TiAsH (space group P-6m2) / r2SCAN+rVV10 / G: 112 GPa / Young modulus: 266 GPa
Sr3Al2N4 (space group Pnna) / HSE06 / calculated smallest direct band-gap energy Eg,dir: 3.12 eV
lanthanum monosilicide (space group No. 63) / PBEsol / calculated bandgap energy: 0.00 eV; vs experiment: LaSi (Pnma): band gap = 0 eV (a metal, no gap)
orthorhombic yttrium trifluoride(121) (space group No. 62) / r2SCAN / specific surface energy: 0.85 J m⁻²
ZnIn4P4S (space group No. 160) / r2SCAN+rVV10 / E_f: -0.44 eV per atom
bismuth osmium oxide (Bi2Os2O7) (space group No. 227), NM calculation / r2SCAN / calculated bandgap energy: 0.00 eV
lanthanum aluminum antimonide (La2AlSb4) (space group No. 115) / r2SCAN+rVV10 / cell volume per atom: 29.3 Å³ per atom
zirconium niobium carbide (Zr2NbC2) (space group No. 12) / r2SCAN / cell volume per atom: 14.8 Å³ per atom
ordered Sc4.5In1.5N (space group No. 164) / r2SCAN+rVV10 / ρ: 4.81 g/cc / energy above the lowest-energy combination of other phases: 30 meV atom⁻¹ / atomization energy per atom: 4.98 eV per atom / Fermi-level density of states: 0.66 per eV per atom
ordered Mg0.5Zn0.5S(100) (space group No. 33) / r2SCAN / specific surface energy: 0.56 J m⁻²
tantalum niobium carbide (Ta2NbC2) (space group No. 15), (131)-oriented surface, slab: large / r2SCAN / E_ads(F) from r2SCAN: -1.947 eV
Y-Hf-Rh compound Y3HfRh4 (space group No. 123) / r2SCAN / total magnetic moment per atom: 0.00 μ_B/atom